DFT results

Calculations on ordered Mg0.8Cd0.2Se0.4Te0.6 in R3m with r²SCAN yield a mass per unit volume of 4.015 g/cm^3, a ⟨dNN⟩ of 2.676 angstrom, a lattice constant a of 4.446 angstrom, a cell parameter along the c axis of 54.40 angstrom and a mean bond length between the Mg site and its 4 nearest neighbours of 2.721 angstrom.

With r²SCAN, we obtain for La2PdZnSb2O2 in P-4m2 a mass per unit volume of 7.095 g/cm^3, a ⟨dNN⟩ of 2.546 angstrom, a lattice constant a of 4.105 angstrom, a cell parameter along the c axis of 10.07 angstrom and a mean bond length between the Sb site and its 4 nearest neighbours of 2.711 angstrom.

Calculations on InAl2N2Sb in P3m1 with r²SCAN yield a mass per unit volume of 4.880 g/cm^3, a ⟨dNN⟩ of 2.076 angstrom, a lattice constant a of 3.240 angstrom, a cell parameter along the c axis of 11.93 angstrom and a mean bond length between the Sb site and its 4 nearest neighbours of 3.111 angstrom.

With r²SCAN, we obtain for Pb3HfTiMnO9 in P3m1 a mass per unit volume of 9.304 g/cm^3, a ⟨dNN⟩ of 2.069 angstrom, a lattice constant a of 5.591 angstrom, a cell parameter along the c axis of 6.901 angstrom and a mean bond length between the Pb site and its 12 nearest neighbours of 2.806 angstrom.

Calculations on TiNbS4 in C2/m with GGA-PBEsol yield a mass per unit volume of 3.564 g/cm^3, a ⟨dNN⟩ of 2.348 angstrom, a lattice constant a of 14.38 angstrom, a unit cell dimension b of 4.837 angstrom, a cell parameter along the c axis of 7.576 angstrom and an interaxial angle β in the conventional cell of 107.9 °.

With GGA-PBEsol, we obtain for NaCuSe in Cmme a mass per unit volume of 3.766 g/cm^3, a ⟨dNN⟩ of 2.475 angstrom, a lattice constant a of 6.840 angstrom, a unit cell dimension b of 8.529 angstrom, a cell parameter along the c axis of 5.004 angstrom and a mean bond length between the Cu site and its 2 nearest neighbours of 2.250 angstrom.

With r²SCAN, we obtain for AuGeSb in F-43m (under uniaxial strain of +3% in the [110] direction) a mass per unit volume of 9.213 g/cm^3, a ⟨dNN⟩ of 2.801 angstrom, a shortest Au nearest-neighbour distance of 2.790 angstrom, a longest center-to-vertex distance in the Au coordination polyhedron of 2.892 angstrom and an average transverse strain of -1.219 %.

Calculations on cubic scandium oxide in Ia-3 with r²SCAN yield a mass per unit volume of 3.816 g/cm^3, a ⟨dNN⟩ of 2.092 angstrom, a lattice constant a of 9.866 angstrom and a mean bond length between the Sc site and its 6 nearest neighbours of 2.126 angstrom. In experiments on Sc2O3 (Ia-3), the density is 3.86 g/cm³ (calculated theoretical (pore-free) density) and a = 9.845 Å (cubic).

With r²SCAN, we obtain for LaIrSbO6 in P312 a mass per unit volume of 7.244 g/cm^3, a ⟨dNN⟩ of 2.055 angstrom, a lattice constant a of 5.304 angstrom, a cell parameter along the c axis of 5.164 angstrom and a mean bond length between the Ir site and its 6 nearest neighbours of 2.016 angstrom.

With GGA-PBEsol, we obtain for MgCo2O3 in Cmmm a mass per unit volume of 5.456 g/cm^3, a ⟨dNN⟩ of 1.911 angstrom, a lattice constant a of 3.786 angstrom, a unit cell dimension b of 10.76 angstrom, a cell parameter along the c axis of 2.841 angstrom and a mean bond length between the Co site and its 4 nearest neighbours of 1.884 angstrom.

Calculations on Y3CoGaS7 in P6_3 with GGA-PBEsol yield a mass per unit volume of 4.453 g/cm^3, a ⟨dNN⟩ of 2.394 angstrom, a lattice constant a of 9.380 angstrom, a cell parameter along the c axis of 6.066 angstrom and a mean bond length between the Ga site and its 4 nearest neighbours of 2.249 angstrom. When it is measured, a = 9.547 Å (powder XRD).

Calculations on AgRu7 in Fm-3m with r²SCAN yield a mass per unit volume of 12.13 g/cm^3, a ⟨dNN⟩ of 2.702 angstrom, a lattice constant a of 7.643 angstrom and a mean bond length between the Ru site and its 12 nearest neighbours of 2.702 angstrom.

With HSE, we obtain for CaInAlSe4 in I-4 a mass per unit volume of 3.951 g/cm^3, a ⟨dNN⟩ of 2.489 angstrom, a lattice constant a of 6.636 angstrom, a cell parameter along the c axis of 9.502 angstrom and a mean bond length between the Ca site and its 4 nearest neighbours of 2.908 angstrom.

Calculations on MnIr3Ga4 in Im-3m with r²SCAN (remark: not the ground state) yield a mass per unit volume of 13.56 g/cm^3, a ⟨dNN⟩ of 2.626 angstrom, a lattice constant a of 6.064 angstrom and a mean bond length between the Mn site and its 8 nearest neighbours of 2.626 angstrom.

With r²SCAN, we obtain for RhNi3Al4 in P4/mmm a mass per unit volume of 6.603 g/cm^3, a ⟨dNN⟩ of 2.489 angstrom, a lattice constant a of 5.789 angstrom, a cell parameter along the c axis of 2.903 angstrom and a mean bond length between the Rh site and its 8 nearest neighbours of 2.551 angstrom.

Calculations on LaNiSi in I4_1md with GGA-PBEsol yield a mass per unit volume of 6.334 g/cm^3, a ⟨dNN⟩ of 2.569 angstrom, a lattice constant a of 4.142 angstrom, a cell parameter along the c axis of 13.80 angstrom and a mean bond length between the La site and its 12 nearest neighbours of 3.130 angstrom. Experiment gives it a = 4.178, c = 14.066 Å (powder XRD).

With r²SCAN, we obtain for Pt3Ni5 in I-4m2 a mass per unit volume of 14.54 g/cm^3, a ⟨dNN⟩ of 2.567 angstrom, a lattice constant a of 3.670 angstrom, a cell parameter along the c axis of 14.90 angstrom and a mean bond length between the Ni site and its 12 nearest neighbours of 2.601 angstrom.

With HSE, we obtain for BeCu2SiS4 in I-4 a mass per unit volume of 3.616 g/cm^3 and a ⟨dNN⟩ of 2.167 angstrom.

With r²SCAN, we obtain for ordered GaAs0.75P0.25 in P-43m a mass per unit volume of 5.029 g/cm^3, a ⟨dNN⟩ of 2.408 angstrom, a lattice constant a of 5.610 angstrom and a mean bond length between the P site and its 4 nearest neighbours of 2.386 angstrom.

With r2SCAN+D3(BJ), we obtain for Zr3S2Te2Se2 in P1 (P1 ordering, 60% unlike pairs) a mass per unit volume of 5.125 g/cm^3, a ⟨dNN⟩ of 2.658 angstrom, a lattice constant a of 6.607 angstrom, a unit cell dimension b of 7.484 angstrom and a cell parameter along the c axis of 9.985 angstrom.

With HSE, we obtain for Li2HgGeS3Se in P1 (P1 order with 50% unlike pairs) a mass per unit volume of 4.320 g/cm^3, a ⟨dNN⟩ of 2.319 angstrom, a lattice constant a of 6.828 angstrom, a unit cell dimension b of 6.841 angstrom and a cell parameter along the c axis of 8.026 angstrom.

With r²SCAN, we obtain for Mn5Rh in Amm2 a mass per unit volume of 9.490 g/cm^3, a ⟨dNN⟩ of 2.446 angstrom, a lattice constant a of 4.000 angstrom, a unit cell dimension b of 2.531 angstrom, a cell parameter along the c axis of 13.05 angstrom and a mean bond length between the Rh site and its 12 nearest neighbours of 2.530 angstrom.

With r²SCAN, we obtain for Ag3CuTl4Te8 in P-4 a mass per unit volume of 6.739 g/cm^3, a ⟨dNN⟩ of 2.747 angstrom, a lattice constant a of 6.469 angstrom, a cell parameter along the c axis of 13.11 angstrom and a mean bond length between the Tl site and its 4 nearest neighbours of 2.905 angstrom.

Calculations on MoRu12 in Im-3 with r²SCAN yield a mass per unit volume of 11.76 g/cm^3, a ⟨dNN⟩ of 2.592 angstrom, a lattice constant a of 7.177 angstrom and a mean bond length between the Ru site and its 11 nearest neighbours of 2.691 angstrom.